First-principles data

Task: estimate the PET-OMAD-S (machine-learned potential) result for Ta₂NbSi₃C₆ (P3m1).
Answer: volume 12.2 Å3/atom

Q: What does AM05 give for CdMg3S2Se2 (Cmm2)?
A: The volume is 25.4 Å3/atom.

Q: What does GGA-PBEsol give for delta-AuSn (P = 2 GPa)?
A: The volume is 22.1 Å3/atom.
Experiment gives AuSn (P63/mmc) at ambient pressure a volume of 22.35 Å³/atom (diffraction).

Task: estimate the r²SCAN result for CaBe₂As₂ (P-3m1).
Answer: volume 17.7 Å3/atom

Task: estimate the PET-OMAD-S (machine-learned potential) result for beta-cristobalite silicon dioxide (I-42d) (ε_biax = -0.5% in the (001) plane).
Answer: volume 15.1 Å3/atom
In experiments on unstrained SiO2 (P3121), the volume is 12.58 Å³/atom (diffraction).

Q: What does SCAN give for cubic cesium tin tribromide?
A: The volume is 39.6 Å3/atom.

Task: estimate the LAK result for rock-salt LaTe (Fm-3m).
Answer: volume 35.9 Å3/atom
When it is measured, the volume is 33.11 Å³/atom (diffraction).

Task: estimate the PET-MAD-S 1.6 (machine-learned potential) result for TcO₃ (technetium trioxide) (Pm-3m).
Answer: volume 13.0 Å3/atom